triclinic ZrSn4O10 [P-1, no. 2]
functional: r2SCAN
magnetization M: 0.0 μ_B/atom

(1 0 0)-oriented orthorhombic HfFeAl surface [Cmcm, no. 63]
functional: r2SCAN
surface energy σ: 2.3 J/m²

cubic UMn [Fd-3m, no. 227]
functional: r2SCAN
r²SCAN fraction of the positive part of CTE(300 K) compensated by modes with γ_i < 0: 0.00 %
direction-averaged CLTE at 300 K (full QHA with r2SCAN): 15.9 ×10⁻⁶ K⁻¹

beta-molybdenum monoboride [Cmcm, no. 63]
functional: r2SCAN, with independent particles
extinction coefficient k of the film at 365 nm: 2.15
film refractive index at 365 nm: 2.76

monoclinic GeSi2O6 [C2/c, no. 15]
functional: an optimally tuned hybrid (PBE-based, with a spin-orbit correction)
calculated E_g^dir − E_g (optimally tuned hybrid): 0.10 eV

tetragonal Y3Ru2Hg [P4/mmm, no. 123]
functional: r2SCAN+rVV10
V/N: 21 Å³ per atom

orthorhombic La2ZrO5 [Pnma, no. 62]
functional: r2SCAN
modulus of elasticity in shear: 62 GPa
E-modulus: 163 GPa

cubic Ni2CuSn [Fm-3m, no. 225]
functional: r2SCAN
theoretical density: 9.61 g/cm3
formation energy with respect to competing phases: 39 meV per atom
E_coh: 4.21 eV/atom
DOS at the Fermi level: 0.51 per eV per atom

orthorhombic CsDy2Cl7 [Pnma, no. 62]
functional: r2SCAN+rVV10
modulus of elasticity in shear: 10 GPa
E-modulus: 27 GPa

(21-31)-oriented rhombohedral Sc2RuZn3 surface [R-3m, no. 166]
functional: r2SCAN
surface energy σ: 1.6 J/m²

monoclinic HfTa2Te6 [C2/m, no. 12]
functional: optB86b-vdW
ΔH_f: -0.5 eV/atom

triclinic Tl3SiTe3 [P-1, no. 2]
functional: r2SCAN+rVV10
modulus of elasticity in shear: 8 GPa
E-modulus: 21 GPa

TiMoN2 [Pmmn]
functional: time-dependent r2SCAN
energy loss at the strongest EEL peak by time-dependent density functional theory: 27.2 eV

half-Heusler TiPtSn [F-43m, no. 216]
functional: HSE06
V/N: 20 Å³ per atom
measured: volume = 19.48 Å³/atom (diffraction)

(1 2 4)-oriented orthorhombic Ga4P3N surface [Amm2, no. 38]
functional: r2SCAN+rVV10
surface energy σ: 0.9 J/m²

(0001)-oriented hexagonal Hf2CP surface [P6_3/mmc, no. 194]
functional: RPBE
RPBE adsorption energy of H: -1.22 eV
RPBE adsorption energy of O: -2.75 eV
RPBE adsorption energy difference E_ads(H) − E_ads(O): 1.53 eV